Computed values

Within PBEsol, perovskite KMgF3 (Pm-3m) (remark: doubtful) is found to have a harmonic average of the effective mass of holes over crystal directions of 2.460 m₀.
ordered ZnS<sub>0.75</sub>Te<sub>0.25</sub> (P3m1) was studied in PET-OMAD-S (machine-learned potential), where its ΔE<sub>f</sub> equals -0.67 eV per atom.
BaSrCu<sub>3</sub>O<sub>5</sub> (barium strontium copper oxide) (Amm2) was studied in HSE06, where its volume per atom equals 14.1 Å³/atom.
Within SevenNet-l3i5 (machine-learned potential), SnTaNbO<sub>6</sub> (tin tantalum niobium oxide) (Cm) ((001) biaxial strain, ε = +0.5%) is found to have an E(ε) − E(0) of 0.426 meV per atom and an average of the two in-plane principal stresses (tension taken as positive) of 0.915 GPa.
KN3 (P4/mmm) was studied in PBEsol (remark: without LO-TO splitting), where its maximum zone-center phonon frequency (no LO-TO splitting) equals 2179 cm-1. Experimentally, KN3 (I4/mcm) has a highest zone-centre phonon of 2030 cm⁻¹ (powder, IR spectroscopy).
MgSc2ZrO (P4/mmm) was studied in mBEEF, where its density of states within about 0.2 eV of the Fermi energy equals 0.633 states/eV per atom.
Within r2SCAN, VTa4MoC6 (P-3m1) is found to have a volume per atom of 10.7 Å³/atom.
Pd<sub>3</sub>InSnSe<sub>2</sub> (palladium indium tin selenide) (R-3m) was studied in PET-OMat-S (machine-learned potential) (remark: without LO-TO splitting), where its maximum zone-center phonon frequency (no LO-TO splitting) equals 249 cm-1.